We ran HSE06 hybrid DFT on Nb in P63/mmc and found that its mean density of states in a window of roughly ±0.4 eV centred on EF is 0.619 states/eV per atom.
We ran r2SCAN meta-GGA on Mg₄LaCu in P-62m, hexagonal and found that its cell length a is 10.41 Å and its lattice parameter c is 4.469 Å.
When FeCoMn₄ in P2₁/m, monoclinic is calculated with DFT-LDA (remark: doubtful), the mean density of states in a window of roughly ±0.4 eV centred on EF is 1.504 states/eV per atom, the spin polarization P close to the Fermi level is 4.08 % and the largest local magnetic moment (spin contribution) is 0.795 Bohr magnetons.
We ran TM on A-type Tb₂O₃ and found that its net spin moment is 2.40 μ_B/atom.
When a substitutional iron impurity at the molybdenum site (FeMo) (site 1 of 3) in WMo₃S₆Te₂ in P3m1, trigonal (1 in 9) is calculated with vdW-DF2, the total spin magnetic moment of the cell is 2 Bohr magnetons and the largest local magnetic moment (spin contribution) is 1.348 Bohr magnetons.
We ran r2SCAN meta-GGA on a substitutional lutetium impurity at the scandium site (LuSc) (next to 6 Ag, 2 Bi and 6 Sc) in Sc₆Ag₅Bi in C2/m, monoclinic (1 in 12) and found that its substitutional energy is 0.01 eV.
We ran HSE06+D3(BJ) on Sb2SSe2 in C2/m (remark: doubtful: the gap is so narrow that the bands may be crossed or inverted) and found that its computed energy gap is 0.04 eV. Experiment gives Sb2SSe2 (alloy, Pnma) a band gap of 1.25 eV (nanostructure, optical absorption).
We ran DFT (PBEsol) on a substitutional gold impurity at the copper site (AuCu) in Ti₄Rh₅Cu in P4/mmm, tetragonal (1 in 4) and found that its substitutional energy is 0.35 eV.
We ran PET-OMAD-S (machine-learned potential) on Ta₅WAu₂ in P-4m2, tetragonal and found that its G_VRH is 59.83 GPa, its Young's modulus E in the Hill approximation is 163.7 GPa, its highest zone-center phonon frequency of the computed cell is 232.9 cm-1, its ΔH_mix relative to W₃Au (Pm-3n) and Ta₃Au (Pm-3n) is -1.237 meV/atom, its ν (Hill average) is 0.368 and its longitudinal wave speed cL in a polycrystal is 3.986 km s⁻¹.
We ran r2SCAN meta-GGA on the Nb₂W₃Mo₆(100) surface in C2/m, monoclinic (14.2 Å film) and found that its mean density of states in a window of roughly ±0.2 eV centred on EF is 0.595 states/eV per atom.
When Zr2Sn3Se10 in C2/m is calculated with r²SCAN+D3(BJ), the me* is 0.75 m_0.
We ran r²SCAN+SOC on a neutral nitrogen monovacancy (VN) (site 4 of 5) in Ta₃W₅C₃N₅ in Pm, monoclinic (32-atom cell) and found that its mean density of states in a window of roughly ±0.4 eV centred on EF is 0.379 states/eV per atom.